NdCo4B4 (P42/n): theory against experiment

Volume: calculated: GGA-PBE 10.49 Å³/atom; r²SCAN 10.36 Å³/atom; r2SCAN+rVV10 10.24 Å³/atom | expt.: 10.61 Å³/atom (diffraction)
Lattice constant a: calculated: GGA-PBE 7.055 Å | expt.: 7.07 Å (NdCo4B4 type); 7.05 Å (298 K); 7.06 Å (298 K)
Lattice constant c: calculated: GGA-PBE 3.795 Å | expt.: 3.822 Å (298 K); 3.816 Å (298 K)